Calculated properties

NiN6H12O4 [C2/m, monoclinic] (+3.6% [010] uniaxial strain, lateral dimensions fixed) was studied in r2SCAN+rVV10, where its maximum spin magnetic moment on a single atom equals 1.576 Bohr magnetons, its E_strained − E_unstrained equals 0.611 meV per atom and its uniaxial stress σ (positive in tension) equals 1.339 GPa. Within HSEsol, a 2D sheet of CoBrCl is found to have a maximum spin magnetic moment on a single atom of 2.638 Bohr magnetons. manganese zirconium oxide (MnZrO3) [R3c, rhombohedral] was studied in r2SCAN meta-GGA, where its maximum spin magnetic moment on a single atom equals 4.138 Bohr magnetons. spinel CdCr2S4 [Fd-3m] was studied in GGA-PBEsol, where its maximum spin magnetic moment on a single atom equals 2.915 Bohr magnetons. Experimentally, it has an ordered moment of 3 μB (normal cubic spinel, single crystal, for Cr, 2 K, SQUID magnetometry). vanadium telluride (V2Te3) [R-3, rhombohedral] was studied in HSE06 hybrid DFT, where its maximum spin magnetic moment on a single atom equals 2.411 Bohr magnetons. Within PBE+U, Mn2BaGe2O7 [Cmcm, orthorhombic] is found to have a maximum spin magnetic moment on a single atom of 4.580 Bohr magnetons. the Fe-Pd-Ni compound Fe6PdNi [P4/mmm, tetragonal] ((001) biaxial strain, ε_∥ = -4.5%, ε_⊥ = 0) was studied in GGA-PBEsol, where its maximum spin magnetic moment on a single atom equals 2.502 Bohr magnetons and its avg. in-plane stress (+ = tension) equals -20.75 GPa. Within DFT-LDA, chromium(II) bromide [P-1, triclinic] ((001) biaxial strain, ε_∥ = +1%, ε_⊥ = 0) is found to have a maximum spin magnetic moment on a single atom of 4.022 Bohr magnetons. Within r2SCAN meta-GGA, CsCoTiF7 [Cmcm] is found to have a maximum spin magnetic moment on a single atom of 2.740 Bohr magnetons. Mn2BaSb2O7 [C2, monoclinic] was studied in r2SCAN meta-GGA, where its maximum spin magnetic moment on a single atom equals 3.630 Bohr magnetons. Within PBE+U, magnesium copper vanadium oxide (Mg2CuV2O8) [P21/c, monoclinic] is found to have a maximum spin magnetic moment on a single atom of 0.570 Bohr magnetons. nickel tungstate [Cmmm, orthorhombic] (AFM, alternating (110) planes) was studied in DFT-LDA, where its maximum spin magnetic moment on a single atom equals 1.118 Bohr magnetons. Measurements on NiWO4 (P2/c) find an ordered moment of 2.25 μB (for Ni, by neutron diffraction, on a single crystal). Within DFT-LDA, NiP2O6 [P-31m] (remark: not the ground state) is found to have a maximum spin magnetic moment on a single atom of 1.609 Bohr magnetons. Within r2SCAN meta-GGA, silver palladium cobalt fluoride (Ag2PdCoF7) [Imma, orthorhombic] is found to have a maximum spin magnetic moment on a single atom of 2.790 Bohr magnetons. Ni3SO6 [R3, rhombohedral] (AFM, alternating (10-10) planes) was studied in PBEsol+U, where its maximum spin magnetic moment on a single atom equals 1.771 Bohr magnetons. Within PBEsol+U, a 2D sheet of nickel metavanadate (under an in-plane biaxial strain of +1.5%) is found to have a maximum spin magnetic moment on a single atom of 1.649 Bohr magnetons.